DFT results

Bi2Ge3O9 [P63/m]; DFT-PBE; B0 37 GPa
indium sulfide In6S7 [P21/m]; optB88-vdW; a-axis length 9.220 angstrom; b 3.939 angstrom; cell parameter along the c axis 17.364 angstrom; interaxial angle β 101.89 deg; vs measured: a = 9.09, b = 3.887 Å (crystal structure determination, on the paper's own axes)
PbFeO(BO3) [Pnma]; r²SCAN+rVV10, Reuss's bound, as under hydrostatic pressure; B0 60 GPa
CsTmCdTe3 [Cmcm]; HSE06+D3; a-axis length 4.385 angstrom; b 16.329 angstrom; cell parameter along the c axis 11.505 angstrom; vs measured: a = 4.457, b = 16.824, c = 11.696 Å (293 K, diffraction, on the paper's own axes)
CaMn2O4 [Pbcm]; vdW-DF2 (remark: in its own antiferromagnetic order); net spin moment 0.00 μ_B/atom
lithium gadolinium fluoride LiGdF4 [I41/a]; rVV10; spin moment at the Gd site 6.82 μ_B
hcp Zn; revTPSS; single-crystal elastic constant C33 90.3 GPa; single-crystal elastic constant C44 46.7 GPa; single-crystal elastic constant C66 61.2 GPa; vs measured: C33 = 63.47 GPa (hcp, single crystal, 295 K, adiabatic), C44 = 38.3 GPa (hcp, single crystal, 298 K), C66 = 63.6 GPa (hexagonal, single crystal, 298 K)
antifluorite SnMg2; DFT-r2SCAN; ε∞ 15.2; vs measured: electronic permittivity = 15.5